First-principles data

Crystal & Space group & System & experimental value & Functional & IP [eV] \\
\hline
WMoS$_{4}$ & C2/m & two-dimensional structure, 2-layer-thick film & - & PBE+D3(BJ) & 5.34 \\
alpha-PbO2-type GeO$_{2}$(100) surface & - & 4.3 Å thick film & - & DFT-PBE & 8.09 \\
zinc-blende SiGe(110) surface & - & H-passivated thin film, t = 11.7 Å & - & DFT-r2SCAN & 4.59 \\
GaAlAsSb(11$\bar{2}$0) surface & R3m & 6.3 Å thick film & - & DFT-PBEsol & 4.84 \\
Ga$_{2}$NAs & - & thin (11$\bar{2}$0)-oriented layer, ca. 7 Å thick, in the ordered crystal's own setting & - & WC & 4.93 \\
Si2N2O & Cmc21 & (110) surface, 4.7 Å film & - & DFT-PBE & 6.76 \\
CuPt-ordered GaAlAs$_{2}$(11$\bar{2}$0) surface & - & 6.0 Å thick film & - & DFT-PBE & 5.17 \\
GeSi$_{5}$(100) surface & Imm2 & H-passivated thin film, t = 5.8 Å & - & DFT-HSE06 & 5.27 \\
GeS2 & P3221 & (10-11) surface, 8.0 Å film & - & DFT (LDA) & 6.41 \\
HfVSi$_{4}$(010) surface & Amm2 & 7.1 Å thick film & - & DFT (LDA) & 4.78 \\
Li2SbNbO6 & Amm2 & (010) surface, 13.3 Å film & - & PW91 & 7.58 \\
Cs2SnI6 & Fm-3m & (111) surface, 13.9 Å film & Cs2SnI6 (Fm-3m): ionisation energy = 5.94 eV (powder, 300 K, UPS) & DFT-PBE & 5.72 \\